First-principles data

| Compound | Space group | Case | Theory | Remark | Result | experiment |
|---|---|---|---|---|---|---|
| ordered Zr₀.₅Ti₀.₅O₂ | P-42₁m | +2% axial strain along [001] at fixed cross-section | RS-DDH | - | computed lowest direct band-gap energy E_dir 3.921 eV | unstrained Zr0.5Ti0.5O2 (alloy, Pbcn): band gap = 3.65 eV (diffuse reflectance at room temperature) |
| ScIn₂S₄ | R-3m | - | r2SCAN+D3(BJ) | - | ΔHf -1.20 eV atom⁻¹ | - |
| Ni3N | P6322 | - | r2SCAN+rVV10 | - | DOS within ~0.2 eV of EF 0.569 states/eV per atom | - |
| C₆H₄ClNO | P2₁ | (100) biaxial strain, ε = -1% | CHGNet 0.3.0+D3(BJ) (machine-learned potential) | doubtful: it relaxed to a cell whose proportions differ from the given one's by over 8% | E_strained − E_unstrained 0.149 meV atom⁻¹; average in-plane stress (tensile positive) -0.234 GPa | - |
| Ni₂AuZn | I4/mmm | (001) biaxial strain, ε = -1.5% | PET-OMat-S (machine-learned potential) | - | E_strained − E_unstrained 1.963 meV atom⁻¹; average in-plane stress (tensile positive) -1.516 GPa | - |
| Sc₂MnRuCo₄C₂ | I4/mmm | - | SOGGA | - | computed electronic band gap 0.00 eV | - |
| HfBi | P6₃/mmc | - | r2SCAN | - | DOS within ~0.2 eV of EF 0.520 states/eV per atom | - |
| L21 MnCo₂Si | - | (001) biaxial strain, ε = -0.8% | SCAN | - | computed electronic band gap 0.00 eV | unstrained MnCo2Si (full-Heusler, Fm-3m): band gap = 0 eV (metallic, no gap) |
| ordered Pt₅Se₀.₅S₃.₅ | P1 | - | HSE06 | - | DOS within ~0.4 eV of EF 0.233 states/eV per atom | - |
| Cs4CdAs2 | R-3m | - | BLYP+D3(BJ) | - | cell volume per atom 46.8 Å³/atom | - |
| Sr₂SnH₈ | C2/m | (001) biaxial strain, ε = -1% | TASK | - | computed electronic band gap 3.57 eV | - |
| TiNbSe₂Te₂ | P3m1 | - | rVV10 | - | DOS within ~0.2 eV of EF 0.651 states/eV per atom | - |
| MgGa₂SSe₃ | P1 | +1% uniaxial strain parallel to [001] | PBEsol+D3 | - | cell volume per atom 23.5 Å³/atom | - |
| Pt₅Cu₃ | P4/mmm | - | r2SCAN | - | bulk modulus 228 GPa | - |
| MnNbZn4 | F-43m | - | r2SCAN | - | mass per unit volume 7.724 g/cm³; average nearest-neighbor distance ⟨dNN⟩ 2.637 Å; lattice constant a 7.061 Å; mean bond length between the Mn site and its 16 nearest neighbours 2.959 Å | - |
| BaGa₂In₂O₇ | R32 | - | HSE06 | - | cell volume per atom 20.1 Å³/atom | - |
| tetragonal TlInTe2 | I4/mcm | -2% biaxial strain in the (100) plane | PET-OMat-S (machine-learned potential) | - | E_strained − E_unstrained 3.144 meV atom⁻¹; average in-plane stress (tensile positive) -0.793 GPa | - |
| NbGaF₃ | Pm-3m | - | PBEsol | doubtful: the cell is unstable against strain in DFT | C11 168.0 GPa; C12 63.15 GPa; C44 -34.88 GPa | - |
| MoFe₇ | P-6m2 | - | PET-OMat-S (machine-learned potential) | - | C44 85.04 GPa; Poisson's ratio from the Hill-averaged bulk and shear moduli 0.221; longitudinal wave speed cL in a polycrystal 5.345 km s⁻¹; aggregate shear-wave velocity VS 3.198 km s⁻¹; Debye temperature (elastic) 472.6 K | - |
| Pd₃In₂ | P-3m1 | - | TPSS | - | DOS within ~0.2 eV of EF 0.479 states/eV per atom | - |
| CuAuAgIn | F-43m | - | LAK | - | computed electronic band gap 0.00 eV | - |
| Gd₂B₃C₂ | Cmmm | +0.75% uniaxial strain parallel to [001] | HSEsol | - | magnetization M 2.06 Bohr magnetons per atom | - |
| Ti5Si | Cmmm | - | r2SCAN | - | ΔHf -0.29 eV atom⁻¹ | - |
| Ca₂Hf₂S₃O₃ | Fmm2 | keeping the Ca₂Ti₂S₃O₃ lattice | PBEsol | - | computed electronic band gap 1.88 eV | - |